Computed values

[r2SCAN meta-GGA] ThTc2O6 (P-31m): computed Eg = 2.13 eV
[r2SCAN meta-GGA] FeRh8 (P-3m1): ρ_calc = 11.92 g/cm^3, signed distance to the hull of all other phases (positive above) = 46 meV atom⁻¹, E_coh = 5.37 eV per atom, DOS at EF = 1.21 per eV per atom
[r²SCAN+rVV10] ThC7 (C2/m): cell volume per atom = 10.7 A^3/atom
[r2SCAN meta-GGA] Cs4Mn5Fe3As8 (C222): ρ_calc = 5.07 g/cm^3, signed distance to the hull of all other phases (positive above) = -3 meV atom⁻¹, E_coh = 3.35 eV per atom, DOS at EF = 0.46 per eV per atom
[a Pourbaix diagram (r²SCAN+rVV10, with tabulated energies of ions and oxides)] IrAsTe (P213): maximum fraction of atoms other than O and H dissolved or released as gas at pH 1 between −0.7 and 0.7 V = 67 %, PBR based on oxygen-containing solid products at the largest decomposition driving force (pH 1, −0.7 to 0.7 V) = 0.0, largest thermodynamic driving force for aqueous decomposition at pH 1 over the −0.7 to 0.7 V potential window = 0.56 eV per atom
[r²SCAN+rVV10] Cs2InGaSe4 (C2/m) (remark: the crystal is unstable): energy required to release solid Se = 1.08 eV per atom
[r2SCAN meta-GGA] K2Mn3FeSb4 (Cmme): net magnetic moment μ = 0.00 Bohr magnetons per atom
[DFT (PBE)] Fe2HfSn (Fm-3m): cell volume per atom = 15.0 A^3/atom
[HSE06 hybrid DFT] NaAsSe2 (C2/c): computed min. direct gap = 1.77 eV [experiment: NaAsSe2 (Pc): band gap = 1.75 eV (powder, optical absorption edge)]
[r2SCAN meta-GGA] CrZnSbTe (P63mc) (remark: the magnetic order is undecided): maximum local magnetic moment = 3.29 Bohr magnetons, Js = 0.36 T, magnitude of the spin polarization at the Fermi level = 73 %, E(lowest non-FM order) − E(FM) = 2.2 meV per magnetic atom
[r²SCAN+U] FeTiOsO6 (P312): computed Eg = 0.64 eV
[r²SCAN+U] KAgMnCl6 (I-4): formation enthalpy = -1.20 eV per atom
[r²SCAN+rVV10] CaMn2N2 (I4/mmm): net magnetic moment μ = 0.00 Bohr magnetons per atom
[HSE06 hybrid DFT] Ba2ScRuO6 (Fm-3m): formation enthalpy = -2.58 eV per atom
[r2SCAN meta-GGA] YIr3Si2 (P6/mmm): net magnetic moment μ = 0.00 Bohr magnetons per atom
[r2SCAN meta-GGA] Sr2MgZrO5 (Ima2): ρ_calc = 4.64 g/cm^3, signed distance to the hull of all other phases (positive above) = 64 meV atom⁻¹, E_coh = 6.05 eV per atom
[DFT (PBE)] Cs2Ag2HfTe4 (P42/mcm): ρ_calc = 5.63 g/cm^3, signed distance to the hull of all other phases (positive above) = -100 meV atom⁻¹, E_coh = 3.29 eV per atom
[DFT (PBE)] Rb2HfSe3 (Cmcm), no spin: ρ_calc = 4.56 g/cm^3, E_coh = 3.99 eV per atom
[r2SCAN meta-GGA] bridgmanite (MgSiO3): formation enthalpy = -2.87 eV per atom [experiment: formation enthalpy = -1445.1 kJ/mol (perovskite (orthorhombic), 298 K)]
[r²SCAN, at 300 K with vibrations] α-MnS: r2SCAN volume at room temperature including vibrational effects = 17.52 A^3/atom [experiment: volume = 17.82 Å³/atom (diffraction)]
[r²SCAN+U] Ba2BiFeO6 (Fm-3m): cell volume per atom = 14.1 A^3/atom
[r²SCAN+rVV10] CsMnWBr6 (F-43m): maximum local magnetic moment = 4.46 Bohr magnetons, Js = 0.00 T
[r2SCAN meta-GGA] Zn2VN3 (Cmc21): optical dielectric constant calculated with r2SCAN = 8.10
[r²SCAN+U] Al2VO4(PO4) (I-4): net magnetic moment μ = 0.00 Bohr magnetons per atom